Calculated properties

At the LDA level, GdPtSn [F4̄3m, #216] (compare: structure) shows a V_LDA of 23.38 Å^3/atom, an energy of formation ΔE_f (DFT-LDA) of -1.005 eV per atom and a highest LDA on-site magnetic moment of 7.00 μB.

At the r2SCAN level, Ag₂RuNbO₆ [R3̄, #148] shows a highest magnetic moment on any atom of 1.32 μB, a magnetization of 0.00 T, an absolute value of the spin polarization at E_F of 0.0 % and a ferromagnetic stabilization energy relative to the lowest competing magnetic order of -131 meV per magnetic atom.

At the r2SCAN+rVV10 level, Li₃LaFeN₃ [R3̄, #148] shows a cell volume per atom of 11.6 Å^3/atom.

According to r2SCAN+rVV10, rhombohedral Sb2Te3 [R-3m] has a mass per unit volume of 6.33 g cm⁻³, a decomposition energy (negative if stable) of -36 meV atom⁻¹ and an atomization energy per atom of 2.75 eV per atom. Experiment gives it a density of 6.44 g/cm³ (298 K) and a cohesive energy of 2.53 eV per atom (heats of formation).

At the r2SCAN+rVV10 level, LiNiF₃ [R3̄, #148] (remark: the magnetic order is undecided) shows a highest magnetic moment on any atom of 1.71 μB, a magnetization of 0.00 T and a ferromagnetic stabilization energy relative to the lowest competing magnetic order of 0.0 meV per magnetic atom.

According to r2SCAN+U, 1T-manganese dioxide has a highest magnetic moment on any atom of 2.71 μB, a magnetization of 1.05 T and a ferromagnetic stabilization energy relative to the lowest competing magnetic order of 1 meV per magnetic atom. Measurements on MnO2 (P42/mnm) find an ordered moment of 2.34 μB (for Mn).

According to PBE, K₂SeO₃ [P6₃, #173] has a mass per unit volume of 2.85 g cm⁻³, a decomposition energy (negative if stable) of 18 meV atom⁻¹ and an atomization energy per atom of 3.75 eV per atom. When K2SeO3 (phase not stated) is measured, the density is 2.851 g/cm³.

According to r2SCAN, CdRhF₆ [R3̄, #148] (remark: the magnetic order is undecided) has a magnetic moment of 0.12 μB/atom.

At the optB86b-vdW level, RbSbSe₃ [C2/m, #12] shows a magnetic moment of 0.00 μB/atom.

At the HSE06 level, MgIn2Te4 [I-42m] shows a calculated band gap of 1.22 eV.

At the r2SCAN+rVV10 level, LiAgO₂ [P2₁/m, #11] shows a G of 26 GPa and a Young modulus of 69 GPa.

According to r2SCAN, La₂Pd₃P₄ [P4̄m2, #115] has a cell volume per atom of 19.0 Å^3/atom.

At the HSE06 level, SrLaCuO₄ [I4mm, #107] shows a cell volume per atom of 13.0 Å^3/atom.

According to r2SCAN, MnFeBeB [Pmn2₁, #31] has a highest magnetic moment on any atom of 2.27 μB, a magnetization of 1.36 T, an absolute value of the spin polarization at E_F of 7 % and a ferromagnetic stabilization energy relative to the lowest competing magnetic order of 124 meV per magnetic atom.

According to r2SCAN+rVV10, copper bismuth oxide (Bi₂CuO₄) [I422, #97] has a heat of formation of -1.00 eV per atom.

At the r2SCAN level, SrInGe [P6₃/mmc, #194] shows a mass per unit volume of 5.40 g cm⁻³, a decomposition energy (negative if stable) of 15 meV atom⁻¹, an atomization energy per atom of 3.27 eV per atom and a DOS(E_F) of 0.26 per eV per atom.

According to r2SCAN+U, cubic MnZrF6 [Fm-3m] has a cell volume per atom of 17.6 Å^3/atom.

At the r2SCAN+rVV10 level, Ca2Mg(PO4)2·2H2O [P-1] shows a cell volume per atom of 9.6 Å^3/atom. Experimentally, it has a volume of 9.77 Å³/atom (diffraction).

According to r2SCAN+rVV10, LiAlGeSe4 [I-4] has a mass per unit volume of 4.03 g cm⁻³, a decomposition energy (negative if stable) of 12 meV atom⁻¹ and an atomization energy per atom of 3.72 eV per atom.

At the r2SCAN+rVV10 level, NaV₂O₄ [P2/c, #13] shows a mass per unit volume of 3.87 g cm⁻³, a decomposition energy (negative if stable) of 70 meV atom⁻¹, an atomization energy per atom of 5.75 eV per atom and a DOS(E_F) of 0.26 per eV per atom.

According to r2SCAN, TiVN [P4/nmm] has a heat of formation of -1.35 eV per atom.

At the r2SCAN level, Pd3Sb [P63/m] shows a magnetic moment of 0.00 μB/atom.

At the r2SCAN+rVV10 level, CsAgF₅ [P4/nmm, #129] shows a heat of formation of -1.70 eV per atom.

According to PBE, ScMgAl [P6̄2m, #189] has a calculated band gap of 0.00 eV.

At the r2SCAN level, Ba3TeO6 [Fm-3m] shows a heat of formation of -2.44 eV per atom.

At the PBE level, VZn₂ [P6/mmm, #191] shows a mass per unit volume of 6.93 g cm⁻³, a decomposition energy (negative if stable) of 86 meV atom⁻¹, an atomization energy per atom of 2.50 eV per atom and a DOS(E_F) of 0.72 per eV per atom.

According to rev-vdW-DF2, TlIrO₃ [R3̄, #148] has a cell volume per atom of 16.1 Å^3/atom.

At the r2SCAN level, LiGeSiN₃ [Cc, #9] shows a heat of formation of -0.88 eV per atom.

At the r2SCAN level, TaPdAl [P6̄2c, #190] shows a magnetic moment of 0.00 μB/atom.

At the r2SCAN level, Ti₅Cu₄As₄ [I4/m, #87] shows a cell volume per atom of 14.4 Å^3/atom.

At the r2SCAN+rVV10 level, Tl₄SnTe₃ [R3̄m, #166] shows a mass per unit volume of 7.98 g cm⁻³, a decomposition energy (negative if stable) of 52 meV atom⁻¹, an atomization energy per atom of 2.83 eV per atom and a DOS(E_F) of 0.05 per eV per atom. In experiments on Tl4SnTe3 (tetragonal, I4/mcm), the density is 8.53 g/cm³ (directly measured).

At the r2SCAN level, CsAu2As [Pnma] shows a mass per unit volume of 7.61 g cm⁻³, a decomposition energy (negative if stable) of -12 meV atom⁻¹ and an atomization energy per atom of 3.06 eV per atom.